{"compound": "FrAsH", "space_group": "No. 12", "method": "HSE06 hybrid DFT", "effective mass of electrons [m_0]": 0.32}
{"compound": "Pd8AuIn2(001) slab", "space_group": "No. 71", "system": "6.0 Å thick film", "method": "HISS", "remark": "doubtful: it includes the strain energy of another functional's geometry", "surface energy [J/m2]": 1.48}
{"compound": "Co4Zn", "space_group": "I4/m", "system": "(101) surface, 8.9 Å film", "method": "r2SCAN meta-GGA", "DOS within ~0.2 eV of E_F [states/eV per atom]": 0.781, "spin polarisation in the vicinity of the Fermi level [%]": -57.61, "max. atomic spin moment m_s [μ_B]": 2.018}
{"compound": "wurtzite-stannite MgCu2SiS4", "system": "Rh_Cu, 1/8 substitution", "method": "HISS", "remark": "doubtful", "theoretical largest eigenvalue gap in the neighborhood of the Fermi level [eV]": 2.833, "experiment": "undoped MgCu2SiS4 (Pmn21): band gap = 3.2 eV (powder, UV/Vis/NIR diffuse reflectance)"}
{"compound": "HfNbMnCo(110) slab", "space_group": "No. 216", "system": "4.3 Å thick film", "method": "r2SCAN meta-GGA", "net magnetic moment μ [μ_B/atom]": 0.65}
{"compound": "K4CdBr6", "space_group": "R-3c", "system": "neutral K vacancy (6-fold site), 44-atom cell, from the pure elements", "method": "r2SCAN meta-GGA", "formation energy E_f [eV]": 4.99}
{"compound": "Hf2Ge3SiN8", "space_group": "No. 8", "system": "Sb_Ge (3-fold site), 1/6 substitution", "method": "DFT (PBEsol)", "ΔE_sub [eV]": 1.83}
{"compound": "HgZn3Te4", "space_group": "No. 31", "method": "mBEEF", "theoretical largest eigenvalue gap in the neighborhood of the Fermi level [eV]": 1.011, "theoretical HOMO-LUMO gap [eV]": 1.011}
{"compound": "Ba2Al", "space_group": "No. 139", "system": "V_Al^{0}, 27 atoms/cell", "method": "r²SCAN+SOC", "DOS within ~0.4 eV of E_F [states/eV per atom]": 0.917}
{"compound": "Cd3SSeTe", "space_group": "No. 6", "method": "DD-RSH-CAM", "theoretical largest eigenvalue gap in the neighborhood of the Fermi level [eV]": 1.534, "theoretical HOMO-LUMO gap [eV]": 1.534}
{"compound": "SrNiAl2(001) slab", "space_group": "No. 63", "system": "10.7 Å thick film", "method": "HISS", "remark": "doubtful: it includes the strain energy of another functional's geometry", "surface energy [J/m2]": 1.28}
{"compound": "half-Heusler ZrNiBi", "system": "Fe_Ni, 1/8 substitution", "method": "HSE06 hybrid DFT", "DOS within ~0.4 eV of E_F [states/eV per atom]": 0.396}
{"compound": "In5S8", "space_group": "No. 119", "system": "S_i^{0}, 26 atoms/cell", "method": "optB88-vdW", "DOS within ~0.4 eV of E_F [states/eV per atom]": 0.091}
{"compound": "Ba2Mg6Ge3", "space_group": "No. 157", "system": "Si_Ge, 1/9 substitution", "method": "r2SCAN meta-GGA", "a-axis lattice constant [Å]": 8.497, "lattice constant c [Å]": 4.624, "average bond length at the dopant site (5 nearest neighbors) [Å]": 2.782, "change in average atomic volume [%]": -0.144}
{"compound": "Pd6AgBi", "space_group": "No. 123", "system": "V_Bi^{0}, 32-atom cell, chemical potentials of the pure elements", "method": "HSE06 hybrid DFT", "remark": "doubtful: it includes the strain energy of another functional's geometry", "formation energy E_f [eV]": 3.77}
{"compound": "Y6As2PS3", "space_group": "No. 2", "system": "Br_S (site 2 of 2), 1/9 substitution", "method": "r2SCAN meta-GGA", "ΔE_sub [eV]": 2.08}
{"compound": "Sr2IrAuIn4(010) slab", "space_group": "No. 38", "system": "9.0 Å thick film", "method": "PET-OMat-S (machine-learned potential)", "surface energy [J/m2]": 0.73}
{"compound": "Ta5Mo", "space_group": "No. 12", "method": "DFT (PBEsol)", "DOS within ~0.2 eV of E_F [states/eV per atom]": 1.113, "arithmetic mean of the Voigt and Reuss shear moduli [GPa]": 69.09, "Hill-averaged Young's modulus [GPa]": 187.4, "Poisson's ratio from the Hill-averaged bulk and shear moduli": 0.356, "longitudinal wave speed c_L in a polycrystal [km/s]": 4.382, "aggregate shear-wave velocity V_S [km/s]": 2.072}
{"compound": "Ti8Ir2Ga", "space_group": "C2/m", "method": "PET-OMAD-S (machine-learned potential)", "V/N [Å³/atom]": 15.4}
{"compound": "SrRhCoO6", "space_group": "No. 149", "system": "Rh_i^{0}, 27 atoms/cell", "method": "TM", "net magnetic moment of the simulation cell (spin only) [μ_B]": 2.979, "max. atomic spin moment m_s [μ_B]": 0.492}
{"compound": "GaAlSb2(100) slab", "space_group": "No. 31", "system": "17.3 Å thick film", "method": "LAK", "CBM depth below vacuum [eV]": 3.72}
{"compound": "W3MoC4(100) slab", "space_group": "No. 44", "system": "4.3 Å thick film", "method": "WC", "DOS within ~0.2 eV of E_F [states/eV per atom]": 0.707}
{"compound": "Al3As2Sb", "space_group": "No. 186", "method": "r2SCAN meta-GGA", "theoretical minimum direct energy gap [eV]": 1.167}
{"compound": "AuCu7Sn8", "space_group": "No. 10", "system": "V_Cu^{0} (site 2 of 5), 32 atoms/cell", "method": "r2SCAN meta-GGA", "mean outward displacement of first-shell atoms from the defect site [Å]": -0.073, "largest host-atom relaxation distance [Å]": 0.149}